Ga<sub>5</sub>PAs<sub>2</sub>Sb<sub>2</sub> in Imm2 / DFT (PBE) / volume per atom 25.5 Å³/atom
FePdAgIn in F-43m / r2SCAN meta-GGA / volume per atom 16.4 Å³/atom
NaSr<sub>2</sub>LaTi<sub>4</sub>O<sub>12</sub> in P-42m / r2SCAN+D3(BJ) / volume per atom 11.6 Å³/atom
Ni<sub>2</sub>PCl in P-4m2, under biaxial strain of +1% in the (001) plane / WC / volume per atom 14.9 Å³/atom
Fe<sub>2</sub>Co<sub>3</sub>Pt<sub>3</sub> in P-4m2, uniaxial strain ε = -2.4% along [001] / MACE-MPA-0 (machine-learned potential) / volume per atom 13.2 Å³/atom
Hf in Im-3m / r2SCAN meta-GGA / volume per atom 22.1 Å³/atom; vs observed: Hf (P63/mmc): volume 22.38 Å³/atom (diffraction)
Hf2GeSiO8 in I-4, +1.5% uniaxial strain along [100] / MACE-MPA-0 (machine-learned potential) / volume per atom 10.3 Å³/atom
SrCu<sub>2</sub>As<sub>2</sub> in P-3m1, under biaxial strain of +1.2% in the (0001) plane / r2SCAN meta-GGA / volume per atom 20.8 Å³/atom
HgZnSe<sub>2</sub> in P3m1 / DFT (PBEsol) / volume per atom 25.6 Å³/atom
Pb<sub>2</sub>ZrSnO<sub>6</sub> in Pmm2 / SevenNet-0 (machine-learned potential) / volume per atom 14.7 Å³/atom
SnGeSeTe in Pmn2<sub>1</sub>, under biaxial strain of -1.5% in the (010) plane / rev-vdW-DF2 / volume per atom 27.2 Å³/atom
CoNiGeSi in P21, -1.5% biaxial strain in the (010) plane / MACE-MPA-0 (machine-learned potential) / volume per atom 11.6 Å³/atom
HfZrNi<sub>6</sub> in P-6m2, under biaxial strain of -1% in the (10-10) plane / DFT (PBEsol) / volume per atom 12.4 Å³/atom
K<sub>2</sub>LiFeO<sub>3</sub> in Cmme / PBE+U / volume per atom 15.3 Å³/atom
cubic BaZrO3 in Pm-3m, +1.2% biaxial strain in the (110) plane / rigid-ion Morse (force field) / volume per atom 15.0 Å³/atom; vs observed: unstrained BaZrO3 (Pm-3m): volume 14.73 Å³/atom (diffraction)
C49 HfGe<sub>2</sub>, under biaxial strain of -1% in the (001) plane / DFT (PBEsol) / volume per atom 17.2 Å³/atom; vs observed: unstrained HfGe2 (Cmcm): volume 18.03 Å³/atom (diffraction)
Sn2SSe3 in P2/m, +2.4% biaxial strain in the (001) plane / PBE+D3(BJ) / volume per atom 25.3 Å³/atom
GaAs in P63/mmc / DFT-LDA / volume per atom 18.5 Å³/atom; vs observed: GaAs (F-43m): volume 22.59 Å³/atom (diffraction)
NaV<sub>3</sub>NbO<sub>9</sub> in Pmn2<sub>1</sub> / PBE+U / volume per atom 13.1 Å³/atom
MgHg<sub>2</sub>BeS<sub>4</sub> in P3m1 / DFT (PBEsol) / volume per atom 21.8 Å³/atom
Ba<sub>4</sub>CaO<sub>5</sub> in I4/mmm, under biaxial strain of -1.6% in the (100) plane / DFT (PBE) / volume per atom 20.4 Å³/atom
In<sub>2</sub>B<sub>3</sub>As<sub>5</sub> in Fmm2, under an applied pressure of 0.5 GPa / DFT-LDA / volume per atom 18.4 Å³/atom
CrReO6 in P4/mmm, at 5 GPa / DFT (PBE) / volume per atom 12.4 Å³/atom
Cu2O in Pn-3m, -1.2% biaxial strain in the (110) plane / DFT (PBEsol) / volume per atom 12.6 Å³/atom; vs observed: unstrained Cu2O (Pn-3m): volume 12.97 Å³/atom (diffraction)
Co<sub>2</sub>ZrSi<sub>6</sub> in Immm / DFT (PBEsol) / volume per atom 14.0 Å³/atom
α-Sr<sub>2</sub>VO<sub>4</sub> in I4/mmm / PET-OMat-S (machine-learned potential) / volume per atom 13.9 Å³/atom; vs observed: volume 13.22 Å³/atom (diffraction)
In<sub>2</sub>Ga<sub>2</sub>SeTe<sub>3</sub> in Pmm2, under an applied pressure of 1.5 GPa / DFT (PBEsol) / volume per atom 25.2 Å³/atom
YAgSTe in Pmm2 / PET-OMat-S+D3(BJ) (machine-learned potential) / volume per atom 24.6 Å³/atom
ScInAl<sub>2</sub>O<sub>6</sub> in R3, under biaxial strain of -2% in the (0001) plane / PET-OMAD-S (machine-learned potential) / volume per atom 9.7 Å³/atom
gray selenium (Se) / DFT-LDA / volume per atom 22.8 Å³/atom; vs observed: volume 26.10 Å³/atom (diffraction)
B<sub>2</sub>NAs in Amm2 / GFN1-xTB (tight binding) (remark: doubtful: it relaxed to a cell whose proportions differ from the given one's by over 8%) / volume per atom 11.6 Å³/atom
NbMoCo4 in F-43m / r2SCAN meta-GGA / volume per atom 12.1 Å³/atom